DFT results

mBEEF predicts that rock-salt NbC has a volume of 11.1 Å³ per atom. Measurements on it find a volume of 11.16 Å³/atom (diffraction). SevenNet-0 (machine-learned potential) gives ordered Mg<sub>0.75</sub>Cd<sub>0.25</sub>O (space group P4/nmm) a volume of 10.9 Å³ per atom. MACE-MPA-0 (machine-learned potential) gives ordered Mg<sub>0.75</sub>Zn<sub>0.25</sub>Ge<sub>2</sub> (space group R-3m) a volume of 20.9 Å³ per atom. DFT (r2SCAN) predicts that BaAl3Si (space group I4mm) has a volume of 22.5 Å³ per atom.